cubic lead hafnate (Pm-3m) was studied in HSE06@PBE, where its computed band-gap energy equals 3.5 eV. As measured, PbHfO3 (perovskite, Pbam) has a band gap of 3.4 eV (optical measurement).

platinum (Fm-3m) was studied in GGA-PBE, where its N(E) within ~0.2 eV of EF equals 1.883 states/eV per atom and its Fermi velocity averaged over the Fermi surface equals 4.075 10⁵ m/s.

lanthanum titanium trioxide (I4/mcm) was studied in vdW-DF, where its volume equals 13 A^3/atom. Experiment gives LaTiO3 (Pm-3m) a volume of 12.05 Å³/atom (diffraction).

PZT 50/50 (Imm2) was studied in PBEsol+U, where its computed band-gap energy equals 2.6 eV.